Simulation summary

Ga2Al2PAs3 (P-4m2) (-0.5% biaxial strain in the (001) plane) was studied in GGA-PBEsol (remark: doubtful), where its electron effective mass equals 0.32 m_e.
SbNiO₃ (R3) was studied in MACE-MPA-0 (machine-learned potential), where its lowest Γ-point phonon frequency excluding acoustic modes (imaginary reported as negative) equals 108.1 cm-1.
K₄PtNiH₄ (P4/mmm) (uniaxially strained by -1% along [110]) was studied in GGA-PBE, where its average volume per atom equals 20.5 Å3/atom.
Within SevenNet-l3i5 (machine-learned potential), TiSn3S8 (R-3m) (-1% uniaxial strain along [1-100]) is found to have an average volume per atom of 23.4 Å3/atom.
Within r²SCAN, W₂MoO₉ (Cmmm) (-2.25% (001) biaxial strain, out-of-plane dimension fixed) (remark: doubtful) is found to have an electron effective mass of 0.26 m_e.
Experiment gives SrSnO3 (Pnma) at ambient pressure a volume of 13.13 Å³/atom (diffraction). Within GGA-PBE, cubic SrSnO₃ (Pm3̄m) (pressure: 4 GPa) is found to have an average volume per atom of 13.4 Å3/atom.
Within SevenNet-0 (machine-learned potential), MoMnNi₂ (P4/mmm) (remark: not the ground state; doubtful: it relaxed to a cell whose proportions differ from the given one's by over 8%) is found to have a Hill-averaged shear modulus G_H of 37.34 GPa, a VRH Young's modulus of 103.0 GPa, a C11 of 148.4 GPa, a C12 of 124.8 GPa, a C13 of 144.4 GPa and a C33 of 212.1 GPa.
Within MACE-MPA-0 (machine-learned potential), Sr₂RuSnO₆ (C2/m) is found to have a bulk modulus of 141 GPa.
Within PET-MAD-S 1.6+D3(BJ) (machine-learned potential), InGa₂AlSe₄ (P3m1) ((0001) biaxial strain, ε = +2%) is found to have an average volume per atom of 26.3 Å3/atom.
Within GGA-PBE, ordered PbSe₀.₅Te₀.₅ (R3̄m) is found to have a unit-cell edge length a of 4.518 Å, a lattice parameter c of 44.28 Å, a calculated density of 7.905 g/cm^3 and a mean nearest-neighbour distance of 3.177 Å.
V₇WCN₅ (Amm2) was studied in GGA-PBE, where its average volume per atom equals 10.0 Å3/atom.
Within MACE-MPA-0 (machine-learned potential), InGa₃AlAs₅ (Imm2) (Imm2-ordered, unlike-pair fraction 20%) is found to have an average volume per atom of 24.7 Å3/atom.
Experiment gives unstrained Si3N4 (α, P31c) a = 7.748, c = 5.618 Å (298 K) and a density of 3.19 g/cm³. α-Si3N4 (P31c) (-2.4% biaxial strain in the (10-10) plane) was studied in GGA-PBE, where its lattice parameter c equals 5.524 Å, its calculated density equals 3.222 g/cm^3, its mean nearest-neighbour distance equals 1.720 Å, its shortest Si–neighbor distance in the first coordination shell equals 1.708 Å, its maximum distance from Si to its first-shell neighbors equals 1.749 Å and its lattice strain Δd/d_0 of the (101̄0) planes equals 1.550 %.
BiPO4 (Cmcm) (+0.75% biaxial strain in the (010) plane) was studied in GGA-PBEsol, where its maximum distance from Bi to its first-shell neighbors equals 2.669 Å and its lattice strain Δd/d_0 of the (010) planes equals -0.349 %.
A 2D sheet of GeBi₂S₂Te₂ was studied in GGA-PBEsol (remark: doubtful), where its E_vac − E_CBM equals 4.85 eV.
Within GGA-PBEsol, Nb₂TiVO₈ (Cmm2) is found to have a ΔE_f of -2.72 eV atom⁻¹.
NbCo₂NiSi₂ (Pmn2₁) was studied in GGA-PBE, where its calculated density equals 7.259 g/cm^3, its mean nearest-neighbour distance equals 2.351 Å, its unit-cell edge length a equals 3.653 Å, its unit-cell edge length b equals 5.858 Å, its lattice parameter c equals 6.962 Å and its average nearest-neighbor distance at the 12-coordinate Nb site equals 2.713 Å.
MgCd₂CuO₄ (Amm2) was studied in LDA (remark: doubtful), where its density of states within about 0.2 eV of the Fermi energy equals 0.550 states/eV per atom.
As measured, unstrained In2Ge2O7 (C2/m) has a band gap of 4.43 eV. Within PBE+D3, thortveitite-type In₂Ge₂O₇ (C2/m) ((010) biaxial strain, ε = +2.4%) is found to have a calculated energy gap of 1.52 eV.
Within r2SCAN+rVV10, Sn₃Mo₃C₄Ge₂ (P3m1) is found to have a calculated density of 7.029 g/cm^3, a mean nearest-neighbour distance of 2.188 Å, a unit-cell edge length a of 3.523 Å, a lattice parameter c of 18.41 Å and an avg. 1NN shell distance (Mo site) of 2.078 Å.
Within r²SCAN, a 2D sheet of ordered AlTe₀.₅Se₀.₅ (remark: doubtful) is found to have an E_vac − E_CBM of 3.58 eV.
Within PBE+D3(BJ), NbWS₂Se₂ (Pm) is found to have a density of states within about 0.4 eV of the Fermi energy of 0.379 states/eV per atom.
Within rVV10, beta′-MoO₃ is found to have a d_min(Mo–any atom) of 1.757 Å.
As measured, YVO3 (Pnma) has a volume of 11.14 Å³/atom (diffraction). Within GGA-PBEsol, YVO3 (Pnma) (started as P21/c) is found to have an average volume per atom of 10.9 Å3/atom.
Rb2KVO8 (I-42m) was studied in GGA-PBEsol, where its Hill-averaged shear modulus G_H equals 14.27 GPa, its VRH Young's modulus equals 37.55 GPa, its C11 equals 76.86 GPa, its C12 equals 18.32 GPa and its C13 equals 18.76 GPa.
Be (P6₃/mmc) ((0001) biaxial strain, ε = +1.6%) was studied in AM05 (remark: doubtful), where its lowest Γ-point phonon frequency excluding acoustic modes (imaginary reported as negative) equals 492.0 cm-1.
BiSbSTe2 (R3m) was studied in MACE-MPA-0+D3(BJ) (machine-learned potential) (remark: without LO-TO splitting), where its highest optical phonon frequency at Γ equals 221 cm-1.
SnSeS (P3m1) was studied in r2SCAN+D3(BJ), where its unit-cell edge length a equals 3.743 Å, its lattice parameter c equals 12.17 Å, its calculated density equals 5.169 g/cm^3 and its mean nearest-neighbour distance equals 2.626 Å.
SnSi₅ (Imm2) (pressure: 1.5 GPa) was studied in GGA-PBEsol, where its maximum distance from Sn to its first-shell neighbors equals 2.575 Å and its volume change equals -1.746 %.
Within LDA, ordered Si₃.₅Ge₁.₅C₂ (R3m) is found to have a density of states within about 0.4 eV of the Fermi energy of 0.239 states/eV per atom.
Within PBE+U, Cr₂Mn₅SbO₁₂ (C2/m) is found to have a ΔE_f of -1.98 eV atom⁻¹.
When GaN (P63mc) is measured, the highest zone-centre phonon is 692 cm⁻¹ (300 K, inelastic x-ray scattering). Within GGA-PBE, wurtzite GaN (remark: without LO-TO splitting) is found to have a highest optical phonon frequency at Γ of 653 cm-1.